Computed values

| Compound | Space group | Case | Theory | Remark | Result | measured |
|---|---|---|---|---|---|---|
| trigonal Re4SSeTe6 | P3m1 | - | DFT (LDA) | doubtful: it includes the strain energy of another functional's geometry | formation energy 0.11 eV per atom | - |
| monoclinic Cu2CdSnO4 | C2/m | ε_biax = -1.5% in the (001) plane | MACE-MPA-0 (machine-learned potential) | - | volume 14.5 Å³ per atom | - |
| Heusler MnCo2Sb | Fm-3m | - | DFT-PBEsol | - | net magnetic moment 1.47 μB per atom | - |
| hexagonal Sc2PdO3S | P-6m2 | - | PET-OMat-S (machine-learned potential) | doubtful: it relaxed to a cell whose proportions differ from the given one's by over 8% | volume 16.1 Å³ per atom | - |
| orthorhombic InGa6Sb7 | Imm2 | +0.75% [010] uniaxial strain | DFT-PBEsol | - | volume 29.5 Å³ per atom | - |
| fcc titanium | - | - | EAM (force field) | - | shear modulus (Hill average) 34.03 GPa; Young's modulus (Hill average) 91.54 GPa; elastic constant C11 119.9 GPa; elastic constant C12 87.83 GPa; elastic constant C44 55.99 GPa | Ti (P63/mmc): shear modulus 43.8 GPa (293 K, isotropic aggregate); Ti (α (hcp), P63/mmc): Young's modulus 107 GPa (298 K) |
| trigonal Al2NP | P3m1 | - | DFT (LDA) | - | bulk modulus 119 GPa | - |
| trigonal Ga3As2Sb | P3m1 | - | DFT-PBEsol | - | lowest optical phonon at the zone centre (negative if imaginary) 43.69 cm⁻¹ | - |
| ReSSe | R3m | - | r2SCAN+rVV10 | doubtful: it includes the strain energy of another functional's geometry | formation energy -0.24 eV per atom | - |
| ZnTe (zinc telluride) | - | - | DFT (LDA) | - | Poisson's ratio (Hill average) 0.294; longitudinal speed of sound in a polycrystal 3.915 km/s; transverse speed of sound in a polycrystal 2.116 km/s; elastic Debye temperature 235.2 K | Poisson's ratio 0.3, longitudinal speed of sound 3.8 km/s (298 K), Debye temperature 226 K (sphalerite, 0 K) |
| monoclinic Zn2Sn2P3As | C2 | - | HSE06@PBE | - | calculated smallest direct gap 1.380 eV | - |
| trigonal V2SeTe3 | P3m1 | at the lattice parameters of Mo2SeTe3 | DFT (LDA) | - | net magnetic moment 0.28 μB per atom | - |
| hexagonal WSi2 | P6222 | +2% biaxial strain in the (11-20) plane | hybrid DFT (HSE06) | - | calculated smallest direct gap 1.040 eV | - |
| rhombohedral NaLiTaNbO6 | R3 | ε_biax = +2% in the (10-10) plane | PET-OMAD-S (machine-learned potential) | - | volume 11.7 Å³ per atom | - |
| rhombohedral ScVC2 | R-3m | ε_biax = +0.75% in the (0001) plane | DFT-PBE | - | density of states within about 0.2 eV of the Fermi level 0.223 states/eV per atom; mean Fermi velocity 3.950 10⁵ m/s; energy relative to the unstrained cell 1.298 meV/atom; mean in-plane stress, positive in tension 3.245 GPa | - |
| monoclinic HfSi3O8 | C2/m | applied [010]–[100] shear of +0.75% | revTPSS | - | calculated smallest direct gap 3.577 eV | - |
| tetragonal TiNiSi2 | P4/mmm | +1% [001] uniaxial strain | TPSS | - | calculated band gap 0.00 eV | - |
| monoclinic AlNbO4 (aluminum niobate) | P2/c | - | PW91 | - | mean electron effective mass 1.39 electron masses | - |
| Zn2InGaO5 | P63/mmc | +3% biaxial strain in the (0001) plane, other dimensions held | DFT-PBEsol | - | calculated smallest direct gap 1.092 eV | unstrained Zn2InGaO5 (P63/mmc): band gap 3.23 eV (powder, optical gap) |
| In3GaSe3S | - | freestanding sheet, biaxially strained in plane by +1.5% | DFT (LDA) | doubtful | hole mass (harmonic mean over directions) 3.768 m_e | - |
| trigonal CdZnSe2 | P3m1 | - | DFT-PBEsol | - | density 5.541 g/cm³; mean distance to the nearest neighbour 2.491 Å; lattice constant a 4.124 Å; lattice constant c 6.832 Å; mean distance from the Zn site to its 4 nearest neighbours 2.479 Å | - |
| monoclinic Sn2Ge3Si3 | Cm | +1.6% [001] uniaxial strain | GFN1-xTB (tight binding) | - | energy relative to the unstrained cell 1.555 meV/atom; uniaxial stress, positive in tension 1.244 GPa | - |
| tetragonal CoPt2Fe | P4/mmm | - | DFT (LDA) | - | density of states at the Fermi level 0.860 states/eV per atom; mean Fermi velocity 3.572 10⁵ m/s; spin polarisation near the Fermi level -49.38 %; largest spin moment on one atom 2.929 μB | - |
| trigonal Sn3Ge3Si2 | P3m1 | - | GFN1-xTB (tight binding) | - | lowest optical phonon at the zone centre (negative if imaginary) 18.70 cm⁻¹ | - |